DFT results

hybrid DFT (HSE06) predicts that CrC₆O₆ (space group No. 62) has a volume of 19.0 Å³/atom. Measurements on it find a volume of 15.90 Å³/atom (diffraction).
MACE-MPA-0 (a learned potential that was trained on PBE), at its own relaxed structure and not DFT's gives Pt5Se4 (space group P21/c) a volume of 19.2 Å³/atom. Experiment gives Pt5Se4 (P21/c) a volume of 18.35 Å³/atom (diffraction).